DFT (LDA) run on tellurantimony (Sb₂Te₃) finished: volume = 31 A^3/atom [expt.: volume 31.24 Å³/atom (diffraction)]
SCAN run on L12 SnPt₃ [Pm3̄m], (111) biaxial strain, ε = +1% finished: volume = 16 A^3/atom [expt.: unstrained SnPt3 (Pm-3m): volume 16.00 Å³/atom (diffraction)]
MS0 run on In₄PAs₂Sb [R3m] finished: volume = 29 A^3/atom
optPBE-vdW run on TiSn3S6Te2 [P3m1] finished: volume = 26 A^3/atom
PET-OMat-S (machine-learned potential) run on SnAg₂MgS₄ [P4̄2m] finished: volume = 24 A^3/atom
DFT-HSE06 run on SnHgAu₂SeTe₃ [Cm] finished: volume = 32 A^3/atom
optB88-vdW run on tetragonal perovskite NbKO₃ finished: volume = 13 A^3/atom [expt.: volume 12.98 Å³/atom (diffraction)]
MACE-MPA-0 (machine-learned potential) run on Au3AsSe4 [I-42m] finished: volume = 27 A^3/atom
r2SCAN+SOC run on Al₃Zn [Cmmm] finished: volume = 16 A^3/atom
r2SCAN+D3(BJ) run on HfAuCl6 [P-1] finished: volume = 25 A^3/atom
mBEEF run on Lu₂N [R3̄m] finished: volume = 19 A^3/atom
DFT-PBEsol run on ZnHg₂CdS₄ [I4̄2m] finished: volume = 23 A^3/atom
HSEsol run on Al₂Zr [P6/mmm] finished: volume = 18 A^3/atom
rev-vdW-DF2 run on Pt₃TiS₃Se₅ [Pm] finished: volume = 21 A^3/atom
DFT-r2SCAN run on B₂AsP [Cm] finished: volume = 13 A^3/atom
PET-OMat-S+D3(BJ) (machine-learned potential) run on YScO₄ [Cm] finished: volume = 12 A^3/atom
vdW-DF2 run on ZnPbCdMgSe₄ [I4̄] finished: volume = 32 A^3/atom
DFT-r2SCAN run on Zn₃HgTe₂S₂ [Cm] finished: volume = 25 A^3/atom
DFT-HSE06 run on RhIr₂Fe [I4̄m2], pressure: 4 GPa finished: volume = 13 A^3/atom
AM05 run on GaV₄Ge [P4/mmm], (001) biaxial strain, ε = -1% finished: volume = 13 A^3/atom
DFT-PBEsol run on CdBeSe₂ [Cm] finished: volume = 22 A^3/atom
DFT (LDA) run on AlGa₂ScN₄ [P3m1] finished: volume = 12 A^3/atom
PET-OMat-S+D3(BJ) (machine-learned potential) run on Ga₂NAs [P4̄m2] finished: volume = 17 A^3/atom
SCAN+rVV10 run on TiBaO₃ [R3̄] finished: volume = 14 A^3/atom [expt.: TiBaO3 (R3m): volume 12.84 Å³/atom (diffraction)]
DFT-r2SCAN run on Al₄BSb₅ [R3m] finished: volume = 27 A^3/atom
DFT-r2SCAN run on Sn₄CuAg [P4/mmm] finished: volume = 24 A^3/atom
optPBE-vdW run on K2PtAs2 [Cmcm] finished: volume = 29 A^3/atom
DFT-r2SCAN run on Al₃CuNi₂ [Cmmm], pressure: 10 GPa finished: volume = 11 A^3/atom
DFT-r2SCAN run on GaIn₅As₂P₂Sb₂ [C2] finished: volume = 29 A^3/atom
DFT (LDA) run on RhBaSbO₆ [P312] finished: volume = 15 A^3/atom
DFT-r2SCAN run on Lu₂Ba₃O₇ [I4/mmm], (110) biaxial strain, ε = +2% finished: volume = 17 A^3/atom
optB86b-vdW run on PdTa₂ [I4/mcm] finished: volume = 17 A^3/atom